[DFT (PBEsol)] triclinic AuAsTe(001) surface (P-1, No. 2), slab thickness = 12.1 Å: WF = 4.61 eV
[r2SCAN meta-GGA] hexagonal LaAg3Al2 (P6/mmm, No. 191): a-axis lattice constant = 5.739 angstrom, unit-cell parameter c = 4.256 angstrom; vs lab value: a = 5.565, c = 4.521 Å (diffraction)